Computed values

According to PET-OMat-S (machine-learned potential), LaScO3 in P3m1 has a volume of 14 Å³ per atom. Measurements on LaScO3 (Pnma) find a volume of 13.31 Å³/atom (diffraction).

At the PET-OMat-S (machine-learned potential) level, ordered Mg0.5Zn0.5Te0.25Se0.75 in R3m (remark: without LO-TO splitting) shows a top optical phonon of 322 cm⁻¹.

According to WC, Ni2GeSi in Pmc21 (+3% biaxial strain in the (001) plane, other dimensions held) has a density of states within about 0.2 eV of the Fermi level of 0.331 states/eV per atom, an energy relative to the unstrained cell of 23.33 meV/atom and a mean in-plane stress, positive in tension of 8.831 GPa.

At the DFT (PBEsol) level, Al7Cu3Ni4 in P3m1 shows a net moment of 0.1 μB per atom.

At the DFT (PBE) level, ZrLiKS3 in Cmcm shows a volume of 22 Å³ per atom.

At the DFT (PBEsol) level, rhombohedral GeTe shows a lattice constant a of 4.156 Å, a lattice constant c of 10.43 Å, a density of 6.397 g/cm³ and a mean distance to the nearest neighbour of 2.831 Å. Experimentally, GeTe (R3m) has a = 4.173, c = 10.691 Å (300 K, diffraction) and a density of 6.14 g/cm³.

At the r2SCAN meta-GGA level, fluorite TiO2 in Fm-3m shows an energy relative to the P21/c structure of 243.1 meV/atom.

At the DFT-LDA level, AgCuSn in P3m1 (on the lattice of AgCuAl) (remark: doubtful) shows a mean Fermi velocity of 10.67 10⁵ m/s.

At the MACE-MPA-0 (machine-learned potential) level, YNbSe4 in P-4m2 (remark: doubtful) shows an energy of formation of -0.9 eV per atom.

According to MACE-MPA-0 (machine-learned potential), α-NiS in P63/mmc (+2% (0001) biaxial strain, out-of-plane dimension fixed) has an energy relative to the unstrained cell of 9.059 meV/atom and a mean in-plane stress, positive in tension of 5.152 GPa.

According to r²SCAN+D3(BJ), c-BN has a calculated smallest direct gap of 9.610 eV. In experiments on BN (hexagonal (h-BN), P63/mmc), the smallest direct gap is 6.45 eV (film, doped, 300 K, photocurrent excitation spectroscopy).

According to vdW-DF-cx, MnBaGe in P4/nmm has a net moment of 0.0 μB per atom.

At the DFT (PBE) level, a free-standing 2D crystal of ZrTe2 (+1% uniaxial strain along the shortest lattice vector, other dimensions fixed) shows a work function of 4.9 eV.

At the r2SCAN meta-GGA level, Ga4In2As5Sb in P3m1 (uniaxial [11-20] strain of +1%) shows an energy relative to the unstrained cell of 0.687 meV/atom and a uniaxial stress, positive in tension of 0.904 GPa.

At the DFT (PBEsol) level, PdCo in R-3m (biaxially strained by -0.75% in the (10-10) plane) shows a net moment of 1.1 μB per atom. Measurements on unstrained PdCo (Fm-3m) find a saturation moment per atom of 1.16 μB (extrapolated to 0 K and infinite field, magnetic induction).

According to GFN1-xTB (tight binding), a free-standing 2D crystal of PtNbS4 (both in-plane lattice constants changed by +2.4%) (remark: doubtful: the average over energy may be far from the value at the Fermi level itself, and can even change the other way) has a density of states within about 0.2 eV of the Fermi level of 0.743 states/eV per atom.

According to DFT (PBEsol), Zr2Mo5CrN8 in P2/m (+3.6% biaxial strain in the (001) plane) has a calculated band gap of 0.0 eV.

According to r2SCAN meta-GGA, ordered NiGa0.4Al0.6 in P4/mmm (remark: doubtful: it includes the strain energy of another functional's geometry) has an energy of formation of -0.6 eV per atom.

At the SCC-DFTB (tight binding) level, open-framework Si (Si24) in Cmcm shows a calculated smallest direct gap of 1.542 eV. In the lab, it shows a smallest direct gap of 1.39 eV (powder, optical absorption edge).

At the EAM (force field) level, FeNi in P4mm (Cmm2 starting geometry) shows an energy relative to the P4mm structure of 0.00 meV/atom.

According to DFT (PBEsol), Ta2O5 in I4/mmm has an energy relative to the Pbam structure of 55.46 meV/atom.

At the r2SCAN meta-GGA level, Ta2HfC2Si in P-3m1 shows a density of states within about 0.2 eV of the Fermi level of 0.544 states/eV per atom.

At the DFT (PBE) level, Fe4O3F5 in Amm2 (uniaxial [010] strain of -0.75%) shows a lattice constant a of 6.070 Å, a lattice constant b of 7.036 Å, a lattice constant c of 6.387 Å, a density of 4.461 g/cm³, a mean distance to the nearest neighbour of 1.953 Å and a shortest distance from F to its first shell of neighbours of 2.024 Å.

At the revPBE level, GeCr2SiTe6 in R3 shows a mean electron mass of 0.87 electron masses.

According to PBE+D3(BJ), ordered In0.25Ga0.75Se0.75S0.25 in P3m1 has a volume of 25 Å³ per atom.

According to PET-MAD-S 1.6 (machine-learned potential), CdHgAsF in R3m (remark: without LO-TO splitting) has a top optical phonon of 291 cm⁻¹.

According to BLYP, Pt6ZrSi6 in P6/mmm has an energy of formation of -0.2 eV per atom.

According to PBE+D3(BJ), Li2GeO3 in Cmc21 (remark: doubtful) has a hole mass (harmonic mean over directions) of 2.978 m_e.

At the SevenNet-0+D3(BJ) (machine-learned potential) level, B2NP in Cm shows a shear modulus (Hill average) of 79.17 GPa, a Young's modulus (Hill average) of 202.5 GPa, a Poisson's ratio (Hill average) of 0.279, a longitudinal speed of sound in a polycrystal of 9.260 km/s, a transverse speed of sound in a polycrystal of 5.126 km/s and an elastic Debye temperature of 812.1 K.

At the GW (G0W0 from PBE) level, Cu3AgO2 in R-3m shows a calculated band gap of 1.4 eV.

According to DFT (PBEsol), Nb2Zr4CN5 in Pm (biaxially strained by -1% in the (100) plane) has a volume of 11 Å³ per atom.

According to DFT (PBE), phenacite-type Ge3N4 has a volume of 13 Å³ per atom.